Calculated properties

PBEsol gives rhombohedral lanthanum lutetium oxide (R-3c, no. 167) a volume of 14.3 Å³ per atom.

PBE gives trigonal AsCuS2 (P3m1, no. 156) a volume of 18.6 Å³ per atom.

PET-OMAD-S (machine-learned potential) gives hexagonal IrAgGa6 (P-6m2, no. 187) a volume of 17.0 Å³ per atom.

LDA gives rhombohedral PbAl7 (R-3m, no. 166) a volume of 18.2 Å³ per atom.

PBEsol gives cubic CdInGe (F-43m, no. 216) a volume of 24.2 Å³ per atom.

LDA predicts that 1T-TaSe2 (P-3m1) (-3% biaxial strain in the (0001) plane) has a volume of 19.7 Å³ per atom. Measurements on unstrained TaSe2 (P63/mmc) find a volume of 21.58 Å³/atom (diffraction).

r²SCAN gives CdHgSSe (Pmm2) (+2.4% biaxial strain in the (001) plane) a volume of 27.8 Å³ per atom.

revTPSS gives hexagonal IrCuAl6 (P-6m2, no. 187) a volume of 15.2 Å³ per atom.

CHGNet 0.3.0 (machine-learned potential) predicts that trigonal Al3GaN4 (P3m1, no. 156) (under an applied pressure of 4.5 GPa) has a volume of 10.7 Å³ per atom.

r²SCAN gives zincblende magnesium selenide a volume of 26.2 Å³ per atom.

MACE-MPA-0 (machine-learned potential) gives trigonal SbAlPAs (P3m1, no. 156) a volume of 30.1 Å³ per atom.

PBE gives cubic Mg3Al (Pm-3m, no. 221) a volume of 21.0 Å³ per atom.

PET-MAD-S 1.6 (machine-learned potential) predicts that AlBN2 (P3m1) has a volume of 8.2 Å³ per atom.

PBEsol predicts that Zr3N4 (Fd-3m) has a volume of 13.4 Å³ per atom. As measured, Zr3N4 (I-43d) has a volume of 10.94 Å³/atom (diffraction).

PBEsol predicts that SiIn (F-43m) has a volume of 27.1 Å³ per atom.

PET-OMat-S (machine-learned potential) gives zinc-blende AlP (F-43m) (+2% biaxial strain in the (111) plane) a volume of 21.5 Å³ per atom.

PBEsol predicts that beta-germanium nitride (P63/m, no. 176) (+2% biaxial strain parallel to (0001)) has a volume of 12.8 Å³ per atom.

rigid-ion Morse (force field) predicts that BaSrZr2O6 (P4/mmm) has a volume of 14.6 Å³ per atom.

LDA predicts that orthorhombic PtNiSi2 (Pmn21, no. 31) (-2.4% biaxial strain parallel to (001)) has a volume of 13.0 Å³ per atom.

MACE-MPA-0 (machine-learned potential) gives monoclinic Y2HfTiO7 (Cm, no. 8) a volume of 15.9 Å³ per atom.

PET-OMat-S (machine-learned potential) gives TiSiC2 (P3m1) a volume of 11.9 Å³ per atom.

PBEsol predicts that Zr2TiO6 (I4/mmm) has a volume of 10.3 Å³ per atom.

PBE+D3(BJ) gives WSSe (P-6m2) (P-6m2 order with 35% unlike pairs) a volume of 18.6 Å³ per atom.

MACE-MPA-0 (machine-learned potential) gives hexagonal IrRu2Co (P-6m2, no. 187) a volume of 13.4 Å³ per atom.